First-principles data

According to r²SCAN+rVV10, HgCd2 (space group I4/mmm) has a compression modulus of 56 GPa. According to r²SCAN+U, a FeSn2SbO8(010) slab (space group Immm) has a surface energy σ of 1.21 J/m2. At the HSE06 level, RuIrSi (space group Pnma) shows a density of 13.66 g/cm³ and an energy above the convex hull of competing phases of 8 meV per atom. At the r²SCAN+rVV10 level, zircon-type scandium(III) phosphate (temperature: 300) shows a phonon thermal conductivity κph in the direction where it is highest, from the Boltzmann equation with r2SCAN at 300 K of 23.95 W/m-K, a directionally averaged lattice thermal conductivity κl at 300 K for a monoisotopic composition (Peierls–Boltzmann equation, r2SCAN) of 18.42 W/m-K, a τ_4ph⁻¹/τ_tot⁻¹ for heat-carrying modes (r2SCAN-BTE, T = 300 K) of 6.2 %, a phonon MFP at 50% of cumulative κL at 300 K from the Boltzmann transport equation with r2SCAN of 31.8 nm, a lattice thermal conductivity along the a axis at 300 K from the Boltzmann transport equation with r2SCAN of 15.61 W/m-K and a κL along b at 300 K (r2SCAN, phonon BTE) of 15.61 W/m-K. According to r²SCAN's bands with HSE06's correction to the gap (with spin-orbit coupling), HgS (space group Pnma) (temperature: 600, carriers: electrons, doping: 19) has a theoretical energy gap including spin-orbit interaction of 2.59 eV. When HgS (α (cinnabar), P3121) is measured, the band gap is 2.03 eV (298 K, direct). At the HSE06 level, Cd2SbAs (space group Pca21) shows a theoretical band-gap energy of 0.56 eV. According to r²SCAN, a LaV3O9(010) slab (space group P21/m) has a surface energy σ of 0.53 J/m2. According to Boltzmann equation in PET-MAD, on a structure that the potential relaxed and DFT didn't, Rb2HgZn2GeTe6 (space group C2/c) (temperature: 300) has an average lattice thermal conductivity at 300 K from the Boltzmann transport equation with a machine-learned potential of 0.31 W/m-K, a lattice thermal conductivity along the most conductive direction at 300 K from the Boltzmann transport equation with a machine-learned potential of 0.40 W/m-K, a κL along the lowest-κ direction at 300 K (MLIP, BTE) of 0.21 W/m-K, a max-to-min anisotropy ratio of the phonon thermal conductivity at 300 K from BTE calculations with a machine-learned force field of 1.89, a mean phonon thermal conductivity κph at 300 K for isotopically pure material (Boltzmann transport, machine-learned force field) of 0.31 W/m-K and an average phonon broadening relative to mode frequency at 300 K from the BTE with a machine-learning force field of 4.58 %. According to r²SCAN+rVV10, ordered Sn0.125Ge0.875Te (space group R3m) has a phonon thermal conductivity κph in the direction where it is highest, from the Boltzmann equation with r2SCAN at 300 K of 2.62 W/m-K. At the r²SCAN level, LiCa5BiS2F10 (space group I4mm) shows a theoretical minimum direct band gap of 1.00 eV. According to r²SCAN, Ta2CdC (space group P63/mmc) has a compression modulus of 181 GPa. According to Boltzmann equation in r²SCAN, Sr10(AsO4)6(O2) (space group P-3) (temperature: 300) has a direction-averaged lattice contribution to the thermal conductivity at 300 K from Boltzmann transport theory at the r2SCAN level of 0.90 W/m-K, a smallest principal value of the lattice thermal conductivity tensor at 300 K from the Boltzmann transport equation with r²SCAN of 0.84 W/m-K, a max-to-min anisotropy ratio of the phonon thermal conductivity at 300 K from r²SCAN BTE calculations of 1.21, a mean fractional phonon linewidth ⟨Γ/ω⟩ at T = 300 K from r²SCAN of 7.7 % and a relative coherence contribution to the lattice thermal conductivity at 300 K (r2SCAN) of 53 %. According to r²SCAN, Sr2AgSc2Ge2VO12 (space group I41/acd) has a compression modulus of 117 GPa. According to r²SCAN+rVV10, HfTaTe (space group P4/nmm) has a ΔHf of -0.52 eV per atom. According to r²SCAN, ordered ScGa0.4Al2.6 (space group P4/m) (spin-orbit: if heavy) has a ρ(300 K) for 8 nm × 8 nm wire (r2SCAN, SOC-corrected where applicable) of 26.0 micro-ohm cm. According to r²SCAN, Li3Cu3As2S8 (space group P-4) has a rigidity modulus of 24 GPa and a Young's modulus of 64 GPa. According to r²SCAN+rVV10, KTlGa2Te3 (space group C2/m) has a phonon thermal conductivity κph in the direction where it is highest, from the Boltzmann equation with r2SCAN at 300 K of 0.73 W/m-K. According to r²SCAN, CuVF4 (space group P21/c) has a compression modulus of 61 GPa. At the full matrix elements in PBEsol, on HSE06's bands level, CdIn2SiP4 (space group I-42m) (carriers: electrons) shows a μe from full e–ph matrix elements of 1600 cm²/(V s). At the HSE06 level, SrCaYInTe4 (space group P2/m) shows a theoretical band-gap energy of 1.21 eV. At the r²SCAN level, Si3As4O12 (space group P1) shows a pressure dependence of the mean index of refraction d⟨n⟩/dP of 26.60 10⁻³ per GPa, a largest stress-optical coefficient of 15.37 per TPa, a highest AO figure of merit for longitudinal acoustic waves of 30.22 10⁻¹⁵ s³/kg and a maximum n⁷p²/(ρv) for Brillouin scattering of 368.3 10⁻⁹ m² s/kg. At the r²SCAN level, LiSbO2 (space group C2/c) shows a density of 4.17 g/cm³, an energy above the convex hull of competing phases of 47 meV per atom and a crystal binding energy relative to isolated atoms of 4.15 eV per atom. According to perturbation theory (r²SCAN+U), TlCuO (space group I-4m2) (temperature: 900, bands: hse06, carriers: electrons, doping: 19) has a clamped-ion permittivity ε∞ used for AMSET transport calculations of 7.4. According to HSE06+D3, Na2CdSnTe4 (space group I-42m) has a magnetization M of 0.00 μ_B/atom. According to r²SCAN, harmonic, HfTaN (space group P3m1) has a frequency of the lowest-lying optic mode at the Brillouin-zone centre (r²SCAN, imaginary taken as negative) of 106 cm^-1, a maximum Γ-point phonon frequency ω_max (r²SCAN, no non-analytic term correction) of 530 cm^-1, a lowest cell-doubling phonon frequency (r2SCAN, negative if imaginary) of 75 cm^-1, a r²SCAN minimum phonon frequency (negative if imaginary, otherwise set to 0) of 0 cm^-1, a highest frequency in the r²SCAN phonon dispersion of 562 cm^-1 and a centre of gravity of the r²SCAN vibrational density of states of 273 cm^-1. According to r²SCAN+U, Na2NiTiO4 (space group Pbcm) has a theoretical band-gap energy of 3.36 eV. At the r²SCANh level, hexagonal perovskite Ba5Ta4O15 shows a volume per atom of 14.3 Å³ per atom. Measurements on it find a volume of 14.23 Å³/atom (diffraction). At the r²SCAN, harmonic level, RuZn5 (space group I4) (element: Zn) shows a frequency of the lowest-lying optic mode at the Brillouin-zone centre (r²SCAN, imaginary taken as negative) of 23 cm^-1, a maximum Γ-point phonon frequency ω_max (r²SCAN, no non-analytic term correction) of 254 cm^-1, a lowest cell-doubling phonon frequency (r2SCAN, negative if imaginary) of -4 cm^-1 and a highest frequency in the r²SCAN phonon dispersion of 254 cm^-1. According to r²SCAN, ThOs4Sb12 (space group Im-3) has a density of 9.99 g/cm³, an energy above the convex hull of competing phases of -16 meV per atom and a crystal binding energy relative to isolated atoms of 4.28 eV per atom. According to r²SCAN, BAsO3 (space group Cc) has a density of 3.20 g/cm³ and a crystal binding energy relative to isolated atoms of 5.37 eV per atom. At the linear response in r²SCAN level, TiNb3V7Mo (space group Cm) shows an electron-phonon coupling constant λ of 0.44. At the r²SCAN level, TaNiOs (space group Pnma) shows a ΔHf of -0.27 eV per atom.